According to PBEsol, V5NbC4 (space group P4/m) has a DOS near EF (about ±0.2 eV) of 0.530 states/eV per atom.
According to r²SCAN, Al4AgIrSc2 (space group Amm2) (-1.5% equibiaxial strain in (010), other strain components zero) has a DOS near EF (about ±0.2 eV) of 0.414 states/eV per atom, an elastic strain energy of 6.579 meV atom⁻¹ and a half-trace of the in-plane stress tensor (compression negative) of -4.032 GPa.
According to r²SCAN, Os4Sr2GeP3 (space group Amm2) has a DOS near EF (about ±0.2 eV) of 0.378 states/eV per atom.
According to WC, MgGeAs2 (space group P-4m2) has a DOS near EF (about ±0.2 eV) of 0.181 states/eV per atom and a mean magnitude of the group velocity on the Fermi surface of 2.922 10⁵ m/s.
According to LDA, HoSH (space group P-6m2) has a DOS near EF (about ±0.2 eV) of 4.318 states/eV per atom, a mean magnitude of the group velocity on the Fermi surface of 0.258 10⁵ m/s, a spin polarization P close to the Fermi level of -99.05 % and a largest local spin magnetic moment μ_spin of 3.830 μ_B.
According to PBEsol, TiTaN (space group P4/nmm) has a DOS near EF (about ±0.2 eV) of 1.022 states/eV per atom.
According to rev-vdW-DF2, PtVS3Se (space group Pm) (keeping the SnPtS3Se lattice) has a DOS near EF (about ±0.2 eV) of 0.638 states/eV per atom, a spin polarization P close to the Fermi level of 78.08 % and a largest local spin magnetic moment μ_spin of 1.239 μ_B.
At the MS-B86bl level, TiCo2CuAl2 (space group Amm2) shows a DOS near EF (about ±0.2 eV) of 0.491 states/eV per atom.
At the WC level, LiAu2Sb (space group P4/mmm) shows a DOS near EF (about ±0.2 eV) of 0.377 states/eV per atom and a mean magnitude of the group velocity on the Fermi surface of 7.212 10⁵ m/s.
According to LAK, SnAgRhHf (space group F-43m) (keeping the TiRhAgSn lattice) has a DOS near EF (about ±0.2 eV) of 0.147 states/eV per atom.
At the r2SCAN-L level, Ta2B (space group I4/mcm) shows a DOS near EF (about ±0.2 eV) of 0.462 states/eV per atom.
At the r²SCAN level, UGe2 (space group Cmmm) shows a DOS near EF (about ±0.2 eV) of 0.843 states/eV per atom, a spin polarization P close to the Fermi level of 34.17 % and a largest local spin magnetic moment μ_spin of 2.018 μ_B. When it is measured, the ordered moment is 1.4 μB (orthorhombic, for U, quoted from earlier experiment).
According to HISS, Zr2B3 (space group Cmcm) has a DOS near EF (about ±0.2 eV) of 0.225 states/eV per atom.
At the PBEsol level, Ca3Ga4Si2 (space group C2/m) (+2% uniaxial strain along [100]) shows a DOS near EF (about ±0.2 eV) of 0.301 states/eV per atom, an elastic strain energy of 1.915 meV atom⁻¹ and a longitudinal stress in uniaxial tension (+) or compression (−) of 1.562 GPa.
At the LDA level, C54 TiGe2 (space group Fddd) (+2% uniaxial strain along [100]) shows a DOS near EF (about ±0.2 eV) of 0.367 states/eV per atom.
According to r2SCAN+SOC, ordered Ta0.5Nb0.5Pd2 (space group Cmmm) (under biaxial strain of +2% in the (001) plane) has a DOS near EF (about ±0.2 eV) of 0.546 states/eV per atom.
According to optB86b-vdW, PbIrBa (space group P4/nmm) (under 2 GPa pressure) has a DOS near EF (about ±0.2 eV) of 0.748 states/eV per atom.
According to LDA, GaSc (space group Pnma) has a DOS near EF (about ±0.2 eV) of 0.846 states/eV per atom.
According to PBEsol, V5Se4 (space group I4/m) (uniaxial [100] strain of +4.5%) has a DOS near EF (about ±0.2 eV) of 0.698 states/eV per atom, an elastic strain energy of 11.63 meV atom⁻¹ and a longitudinal stress in uniaxial tension (+) or compression (−) of 5.721 GPa.
At the HISS level, MoZr8 (space group I4/mmm) shows a DOS near EF (about ±0.2 eV) of 1.273 states/eV per atom.
At the revTPSS level, Pd2Au3NiIn3 (space group P-62m) (at 5 GPa) shows a DOS near EF (about ±0.2 eV) of 0.381 states/eV per atom.
According to r²SCAN, Al6CuAgNi2 (space group P3m1) (+4.5% shear deformation between [0001] and [11-20]) has a DOS near EF (about ±0.2 eV) of 0.195 states/eV per atom, an elastic strain energy of 7.419 meV atom⁻¹ and a shear stress τ of 3.642 GPa.
At the r2SCAN+rVV10 level, AlCo2Ta2 (space group P4/mbm) shows a DOS near EF (about ±0.2 eV) of 0.589 states/eV per atom.
According to mBEEF, Ta3C (space group Cmcm) has a DOS near EF (about ±0.2 eV) of 0.450 states/eV per atom.
At the r2SCAN+rVV10 level, In4NAs3 (space group P3m1) (uniaxial [0001] strain of +3%) shows a DOS near EF (about ±0.2 eV) of 0.099 states/eV per atom, an elastic strain energy of 7.678 meV atom⁻¹ and a longitudinal stress in uniaxial tension (+) or compression (−) of 3.255 GPa.
At the HSE06 level, AlAg7 (space group Fmmm) shows a DOS near EF (about ±0.2 eV) of 0.214 states/eV per atom.
According to WC, Y3RhAgPdGa3 (space group P-6) (+1.5% uniaxial strain along [11-20]) has a DOS near EF (about ±0.2 eV) of 0.786 states/eV per atom.
At the LDA level, VTe2 (space group R3m) (under 1.5 GPa pressure) (remark: doubtful: differences from other cells or methods may come from unequal k-meshes, smearings or other settings) shows a DOS near EF (about ±0.2 eV) of 0.866 states/eV per atom, a spin polarization P close to the Fermi level of -18.32 % and a largest local spin magnetic moment μ_spin of 0.481 μ_B.
According to r²SCAN, Co3FeV2 (space group C2) (under biaxial strain of +1.5% in the (001) plane) (remark: doubtful) has a DOS near EF (about ±0.2 eV) of 0.937 states/eV per atom, a spin polarization P close to the Fermi level of -29.68 % and a largest local spin magnetic moment μ_spin of 2.496 μ_B.
At the mTASK level, MnP-type PdSi (space group Pnma) (uniaxial [010] strain of +0.75%) shows a DOS near EF (about ±0.2 eV) of 0.205 states/eV per atom.
According to r2SCAN+D3(BJ), Zr3Se2Te4 (space group P-3m1) (under biaxial strain of -2.25% in the (0001) plane) has a DOS near EF (about ±0.2 eV) of 0.259 states/eV per atom and a half-trace of the in-plane stress tensor (compression negative) of -2.128 GPa.
According to GFN1-xTB (tight binding), MoTiNbS6 (space group P3m1) (remark: doubtful: it relaxed to a cell whose proportions differ from the given one's by over 8%) has a DOS near EF (about ±0.2 eV) of 0.701 states/eV per atom.